Task: estimate the PET-OMAD-S (machine-learned potential) result for B2 RhIn.
Answer: shear modulus (Hill average) 31.84 GPa, Young's modulus (Hill average) 89.49 GPa, elastic constant C11 165.1 GPa, elastic constant C12 153.6 GPa, elastic constant C44 80.62 GPa and Poisson's ratio (Hill average) 0.405

Q: What does PBEsol give for AlSb in F-43m, #216 (+3% uniaxial deformation along [001])?
A: The shear modulus (Hill average) is 28.86 GPa, the Young's modulus (Hill average) is 72.86 GPa, the energy relative to the unstrained cell is 4.620 meV/atom, the uniaxial stress, positive in tension is 1.722 GPa and the Poisson's ratio (Hill average) is 0.262.
In experiments on unstrained AlSb (F-43m), the shear modulus is 31.9 GPa and the Poisson's ratio is 0.268 (isotropic average of measured elastic constants). In experiments on unstrained AlSb (zincblende, F-43m), the Young's modulus is 79.4 GPa (isotropic polycrystal average).